Task: estimate the HSE06@PBE result for the (010) facet of gallium aluminum arsenide (GaAlAs2) (Cm, no. 8) (8.0 Å film).
Answer: electron affinity χ 3.5 eV

Q: What does PW91 give for the (100) facet of In3As2Sb (I-4m2, no. 119) (4.4 Å film)?
A: The electron affinity χ is 3.6 eV.

Task: estimate the HSE06@PBE result for the (110) facet of SnSSe (Imma, no. 74) (8.0 Å film).
Answer: electron affinity χ 4.9 eV

Task: estimate the HSE06 result for the (110) surface of ScInN2 (P4/mmm) (4.6 Å film).
Answer: electron affinity χ 3.5 eV

Q: What does r²SCAN+rVV10 give for a sheet of PbSnO2 (I-4m2) (2 layers)?
A: The electron affinity χ is 3.0 eV.

Q: What does r2SCAN give for a two-dimensional (2D) nanosheet of hafnium sulfide (HfS3) (P2_1/m, no. 11) (2 layers)?
A: The electron affinity χ is 4.8 eV.

Task: estimate the optB88-vdW result for a sheet of ZrSnS4 (P2/m) (1 layer).
Answer: electron affinity χ 6.4 eV

Q: What does PBE give for the (110) facet of barium tungsten oxide (BaWO4) (I4_1/amd, no. 141) (5.7 Å film)?
A: The electron affinity χ is 2.0 eV.

Task: estimate the PBE result for a (0001)-cut slab of strontium cadmium phosphide (SrCd2P2) (about 15 Å thick (on the ordered crystal's own axes), with Pb for the outermost Cd).
Answer: electron affinity χ 3.1 eV

Task: estimate the PBEsol result for the (010) facet of Sn2STe (Cm, no. 8) (6.4 Å film).
Answer: electron affinity χ 4.2 eV

Q: What does PBE0@PBE give for the (010) facet of indium aluminum gallium arsenide (In3AlGaAs5) (Cm, no. 8) (4.2 Å film)?
A: The electron affinity χ is 3.1 eV.

Q: What does RPBE give for the (110) facet of indium arsenide (InAs) (13.1 Å film)?
A: The electron affinity χ is 4.2 eV.
In the lab, it shows an electron affinity of 4.9 eV (single crystal, (110) face, photoelectric threshold minus gap).

Q: What does LDA give for the (010) facet of gallium aluminum nitride (Ga2AlN3) (Immm, no. 71) (4.2 Å film)?
A: The electron affinity χ is 3.4 eV.

Task: estimate the BLYP result for the (100) surface of α-cristobalite SiO2 (P41212) (12.7 Å film).
Answer: electron affinity χ 4.5 eV
Experiment gives SiO2 (amorphous) an electron affinity of 0.9 eV (298 K).

Q: What does HSE06@PBE give for the (11-20) facet of wurtzite GaAs (12.0 Å film)?
A: The electron affinity χ is 3.6 eV.
Experimentally, GaAs (cubic, F-43m) has an electron affinity of 4.07 eV.

Task: estimate the PBE result for the (11-20) facet of WZ AlAs (16.0 Å film).
Answer: electron affinity χ 3.8 eV
When AlAs (F-43m) is measured, the electron affinity is 3.5 eV (approximate value).

Q: What does PBEsol give for the (010) surface of SnGe3Te4 (Cm) (8.4 Å film)?
A: The electron affinity χ is 4.1 eV.

Task: estimate the WC result for the (100) facet of AgLiNa3Cl3Br2 (Imm2, no. 44) (7.9 Å film).
Answer: electron affinity χ 2.7 eV

Task: estimate the SCAN result for the (10-10) facet of sodium lanthanum telluride (NaLaTe2) (R-3m, no. 166) (7.9 Å film).
Answer: electron affinity χ 3.6 eV

Task: estimate the PBE result for the (100) facet of In3P2As (I-4m2, no. 119) (6.4 Å film).
Answer: electron affinity χ 4.5 eV

Task: estimate the HSE06@PBE result for the (001) facet of silver tantalum sulfide (AgTaS3) (Pnma, no. 62) (12.3 Å film).
Answer: electron affinity χ 4.9 eV

Task: estimate the LDA result for the (100) facet of magnesium cadmium fluoride (MgCdF4) (Cmmm, no. 65) (3.5 Å film).
Answer: electron affinity χ 4.1 eV

Task: estimate the PBEsol+D3 result for a two-dimensional (2D) nanosheet of ZnGeBr6 (R3, no. 146) (2 layers).
Answer: electron affinity χ 5.5 eV

Task: estimate the PBE result for the (100) facet of strontium calcium hydride (SrCaH4) (Pmn2_1, no. 31) (5.6 Å film).
Answer: electron affinity χ 1.2 eV

Q: What does LDA give for a two-dimensional (2D) nanosheet of Sb2Se2Te (under -1.6% of biaxial strain in its plane) (remark: doubtful)?
A: The electron affinity χ is 4.7 eV.

Task: estimate the PBE+D3(BJ) result for a sheet of monoclinic InSe (C2/m) (2 layers).
Answer: electron affinity χ 4.0 eV
In experiments on InSe (layered, R3m), the electron affinity is 4.45 eV (few layers).

Q: What does PBE give for the (010) facet of magnesium lead sulfide (MgPbS2) (Pmmn, no. 59) (11.4 Å film)?
A: The electron affinity χ is 3.1 eV.

Q: What does PBE give for the (11-20) facet of tin silicide (SnSi5) (P3m1, no. 156) (8.0 Å film, hydrogen-capped)?
A: The electron affinity χ is 3.5 eV.

Q: What does PBEsol give for the (110) facet of zincblende CdSe (11.0 Å film)?
A: The electron affinity χ is 4.5 eV.
When CdSe (wurtzite, P63mc) is measured, the electron affinity is 4.95 eV (300 K).

Q: What does PBEsol+D3(BJ) give for the (10-10) facet of Mg6S3Te2Se (P31m, no. 157) (6.4 Å film)?
A: The electron affinity χ is 3.3 eV.

Task: estimate the PBE result for the (110) facet of lithium bismuth iodide (LiBiI4) (Imma, no. 74) (6.3 Å film).
Answer: electron affinity χ 4.1 eV

Q: What does PBEsol give for the (001) facet of cubic Ti2C (4.3 Å film)?
A: The electron affinity χ is 3.8 eV.